DFT results

Measurements on VO (Fm-3m) find a volume of 8.57 Å³/atom (diffraction). VO (Cmc21) was studied in r2SCAN+U+rVV10, where its volume equals 10.0 Å³/atom. Within HSE06, NaLa(CO3)2 (Pmc2_1) is found to have a volume of 12.1 Å³/atom.